DFT results

Compound, Symmetry, Case, Method, Remark, Result, experiment
Ca₂HfSnO₆, Fm3̄m, 4.5 GPa, r2SCAN, -, lattice parameter along the a axis 8.025 Å; density 6.084 g/cm³; mean NN distance 2.169 Å, -
ZrPtS4, P2/m, -2% uniaxial strain along [010], PBE+D3(BJ), -, lattice parameter along the a axis 5.665 Å; lattice constant b 3.536 Å; cell length c 5.853 Å; density 5.876 g/cm³; mean NN distance 2.445 Å; d_min(S–first shell) 2.411 Å, -
Ba₂ScTaO₆, Amm2, -, PBE, -, lattice parameter along the a axis 8.393 Å; lattice constant b 5.877 Å; cell length c 5.888 Å; density 6.822 g/cm³; mean NN distance 2.166 Å; d_min(O–first shell) 1.958 Å, -
As₂Te₃, -, nanosheet, PBEsol, -, lattice parameter along the a axis 3.984 Å; lattice constant b 9.943 Å; mean NN distance 2.716 Å; vertical distance between the top and bottom atoms 6.018 Å; d_min(Te–first shell) 2.639 Å; distance from tellurium to the furthest atom in its first coordination sphere 3.191 Å, -
ScGaAl₂N₄, Pm, ε_biax = -0.8% in the (001) plane, PBE, -, lattice parameter along the a axis 5.159 Å; lattice constant b 3.218 Å; cell length c 5.671 Å; density 3.964 g/cm³; mean NN distance 1.925 Å; d_min(Sc–first shell) 2.024 Å, -
Ge3Si, P-6m2, -1% uniaxial strain along [0001], r2SCAN, -, lattice parameter along the a axis 3.955 Å; cell length c 12.91 Å; density 4.670 g/cm³; mean NN distance 2.406 Å; d_min(Si–first shell) 2.353 Å; distance from silicon to the furthest atom in its first coordination sphere 2.412 Å, -
Ge₂SSe, -, nanosheet, PBEsol, -, lattice parameter along the a axis 3.848 Å; lattice constant b 4.056 Å; mean NN distance 2.439 Å; vertical distance between the top and bottom atoms 2.488 Å, -
Lu2CoIn3, P63/mmc, +1.2% uniaxial strain along [0001], PBEsol, -, lattice parameter along the a axis 5.731 Å; cell length c 8.751 Å; density 10.05 g/cm³; mean NN distance 2.871 Å; d_min(In–first shell) 2.733 Å; distance from indium to the furthest atom in its first coordination sphere 3.336 Å, -
SnSi3O8, C2/m, -2% biaxial strain in the (010) plane, PBEsol, -, lattice parameter along the a axis 8.405 Å; lattice constant b 5.753 Å; cell length c 4.272 Å; density 5.324 g/cm³; mean NN distance 1.788 Å; d_min(O–first shell) 1.746 Å, -
Ge2Sb2Se2Te3, Cm, -, PBEsol, -, lattice parameter along the a axis 13.10 Å; lattice constant b 5.849 Å; cell length c 9.204 Å; density 6.085 g/cm³; mean NN distance 2.776 Å; lattice angle β of the conventional cell 134.0 °, -
Sn₃Si₇, R3m, ε_biax = -3% in the (0001) plane, PBEsol, -, lattice parameter along the a axis 3.954 Å; cell length c 50.83 Å; density 4.000 g/cm³; mean NN distance 2.394 Å; d_min(Si–first shell) 2.315 Å; distance from silicon to the furthest atom in its first coordination sphere 2.590 Å, -
rock-salt PbS, -, +1.2% uniaxial strain parallel to [111], PBE, -, lattice parameter along the a axis 6.016 Å; density 7.300 g/cm³; mean NN distance 3.008 Å; d_min(S–first shell) 3.008 Å; distance from sulfur to the furthest atom in its first coordination sphere 3.008 Å; average transverse strain -0.392 %, "unstrained PbS (Fm-3m): a = 5.93 Å (powder X-ray diffraction), density 7.61 g/cm³ (298 K)"
InF2, -, sheet, PBE, doubtful, lattice parameter along the a axis 3.688 Å, -
Eu₂Mn₅Al₁₂, R3̄m, -, PBE+U, -, lattice parameter along the a axis 9.154 Å; cell length c 13.18 Å, -
InGa₃C₃, P6̄m2, -, PBEsol, doubtful, lattice parameter along the a axis 3.397 Å; mean NN distance 2.021 Å, -
ZnGeN₂, P6̄m2, -, PBE+D3(BJ), -, lattice parameter along the a axis 3.254 Å; cell length c 5.638 Å; density 5.332 g/cm³; mean NN distance 1.879 Å; d_min(N–first shell) 1.879 Å; distance from nitrogen to the furthest atom in its first coordination sphere 1.879 Å, -
HgZn₃S₂Se₂, P3m1, -, PBEsol, -, lattice parameter along the a axis 3.969 Å; cell length c 13.08 Å; density 5.758 g/cm³; mean NN distance 2.386 Å, -
Cd₃Hg₂S₂Te₃, Cm, -, LDA, -, lattice parameter along the a axis 22.70 Å; lattice constant b 4.357 Å; cell length c 6.120 Å; density 6.753 g/cm³; mean NN distance 2.613 Å; lattice angle β of the conventional cell 105.6 °, -
Rb₂EuZn₇, Cmcm, -, PBE+U, -, lattice parameter along the a axis 4.709 Å; lattice constant b 11.29 Å; cell length c 20.66 Å, -
Ba₂PbSn₃O₉, P4/mmm, -, r2SCAN, -, lattice parameter along the a axis 4.118 Å; cell length c 12.35 Å; density 7.788 g/cm³; mean NN distance 2.224 Å; d_min(O–first shell) 2.031 Å; distance from oxygen to the furthest atom in its first coordination sphere 2.071 Å, -
C40 NbSi2, P6422, -1.2% biaxial strain in the (0001) plane, r2SCAN, -, lattice parameter along the a axis 4.736 Å; cell length c 6.601 Å; density 5.792 g/cm³; mean NN distance 2.574 Å; d_min(Si–first shell) 2.558 Å; distance from silicon to the furthest atom in its first coordination sphere 3.313 Å, "unstrained NbSi2 (C40, P6222): a = 4.79, c = 6.58 Å; unstrained NbSi2 (hexagonal, P6222): density 5.7 g/cm³ (298 K)"
PbAl₂ZrO₆, P4/mmm, 16 GPa, PBEsol, -, lattice parameter along the a axis 3.616 Å; cell length c 7.291 Å; density 7.811 g/cm³; mean NN distance 1.949 Å; d_min(Pb–first shell) 2.557 Å; distance from lead to the furthest atom in its first coordination sphere 2.750 Å, -
Ir₃Co₇, P3m1, 5 GPa, r2SCAN, -, lattice parameter along the a axis 2.608 Å; cell length c 20.23 Å; density 13.78 g/cm³; mean NN distance 2.475 Å; d_min(Co–first shell) 2.405 Å; distance from cobalt to the furthest atom in its first coordination sphere 2.608 Å, -
CuPt-ordered GaAlAs₂, R3m, -, PBE, -, lattice parameter along the a axis 4.067 Å; cell length c 19.92 Å; density 4.303 g/cm³; mean NN distance 2.487 Å, -